Calculated properties

| compound | space group | system | method | volume [Å³/atom] | experiment |
|---|---|---|---|---|---|
| TaPd7 | I4/mmm | +1.5% biaxial strain in the (110) plane | r²SCAN | 15.4 | - |
| InB$_{3}$NP$_{3}$ | Pm | at p = 3 GPa | GFN1-xTB (tight binding) | 13.1 | - |
| Zr$_{6}$C | P$\bar{3}$1m | - | r²SCAN | 21.3 | - |
| Na2ZnSiS4 | I-4 | at 2 GPa | PET-MAD-S 1.6 (machine-learned potential) | 20.7 | - |
| NaLi3Au4Br8 | R-3m | - | HSE | 29.4 | - |
| Co$_{3}$RuNi$_{4}$Si$_{4}$ | Cm | - | GGA-PBEsol | 10.9 | - |
| C$_{6}$H$_{6}$N$_{2}$O$_{2}$Te | P$\bar{1}$ | at p = 0.5 GPa | r²SCAN+D3(BJ) | 11.0 | - |
| La$_{2}$AgAs$_{2}$O | C2/m | uniaxially strained by -0.8% along [001] | GGA-PBEsol | 21.5 | - |
| Sr$_{4}$WSnO$_{8}$ | P4/mmm | - | r²SCAN | 14.5 | - |
| C$_{12}$H$_{4}$F$_{4}$I$_{2}$O$_{2}$ | P$\bar{1}$ | - | PET-MAD-S 1.6+D3(BJ) (machine-learned potential) | 13.9 | volume 14.75 Å³/atom (296 K, diffraction) |
| C17H22B10 | P-1 | at 2 GPa | PET-OMat-S+D3(BJ) (machine-learned potential) | 8.1 | C17H22B10 (P-1) at ambient pressure: volume 9.63 Å³/atom (293 K, diffraction) |
| Mo4CrSi3 | I4/mcm | +1% biaxial strain in the (100) plane | GGA-PBEsol | 13.7 | - |